First-principles data

Compound; Symmetry; System; experiment; Theory; Remark; Result
AlH₂F; P4/mmm, no. 123; -; -; SevenNet-0 (machine-learned potential); -; atomic volume 11 Å³/atom
Ge₅SiN₈; I4̄, no. 82; (001) in-plane biaxial strain of +1%; -; HSE06@PBE; -; calculated E_gap 3.6 eV
HfZrSe₄; C2/m, no. 12; -; -; PBE+D3(BJ); doubtful: the gap is so narrow that the bands may be crossed or inverted; calculated E_gap 0.1 eV
FeSi-type manganese monosilicide; -; -1.5% biaxial (001) strain at constant perpendicular cell length; -; PBE; -; "mean NN distance 2.268 Å; distance from silicon to the closest atom in its first coordination shell 2.268 Å; longest Si bond length in the first coordination shell 2.790 Å"
ScB₃N₄; C2/m, no. 12; -; -; r²SCAN+D3(BJ); -; atomic volume 10 Å³/atom
TiTaC₂; Pmmn, no. 59; uniaxial [100] strain of +2.4%; -; r²SCAN+SOC; -; "mean density of states in a window of roughly ±0.2 eV centred on EF 0.286 states/eV per atom; energy difference ΔE with respect to the unstrained lattice 9.961 meV atom⁻¹; σ (uniaxial, tension positive) 12.13 GPa"
WSSe; P3̄m1, no. 164; uniaxial [112̄0] strain of +2%; WSSe (P3m1): optical gap = 1.84 eV (film, 1 layer, photoluminescence band centre); GW (G₀W₀@PBE); doubtful; calculated E_gap 1.2 eV
ZrCrTl; P6₃/mmc, no. 194; -; -; PBE; -; formation energy from the elements 0.2 eV/atom
InGaTe₂; P6₃mc, no. 186; -; -; PBE+D3(BJ); -; "density 5.644 g cm⁻³; mean NN distance 2.689 Å; lattice parameter a 4.177 Å; lattice constant c 17.13 Å; average distance from the Te site to its 3 nearest neighbors 2.768 Å"
WMoSe₂Te₂; P3m1, no. 156; -; -; r²SCAN+D3(BJ); -; atomic volume 23 Å³/atom
ZnIn₂GeO₆; I4/m, no. 87; -; -; r²SCAN+rVV10; -; directionally averaged hole effective mass (harmonic mean) 0.956 m0
Nb₄CoSi; P4/mcc, no. 124; -; band gap = 0 eV (a metal, no gap); PBEsol; -; calculated E_gap 0.0 eV
Hf₃TaS₃Se₅; -; isolated sheet, in-plane εxx = εyy = +0.5%; -; LDA; -; "mean NN distance 2.529 Å; height difference Δz between the highest and lowest atoms 3.256 Å; distance from selenium to the closest atom in its first coordination shell 2.576 Å; longest Se bond length in the first coordination shell 2.650 Å"
W4S5Te3; Pm; -; -; SevenNet-0+D3(BJ) (machine-learned potential); -; atomic volume 20 Å³/atom
TaGeSi; I4mm, no. 107; uniaxial [110] strain of -1%; -; PET-OMat-S (machine-learned potential); -; atomic volume 15 Å³/atom
Co₅Pt₃Pd₂; P2/m, no. 10; spins antiparallel between neighbouring (010) planes; -; PBEsol; -; "mean density of states in a window of roughly ±0.4 eV centred on EF 1.626 states/eV per atom; largest on-site spin moment 1.699 μ_B"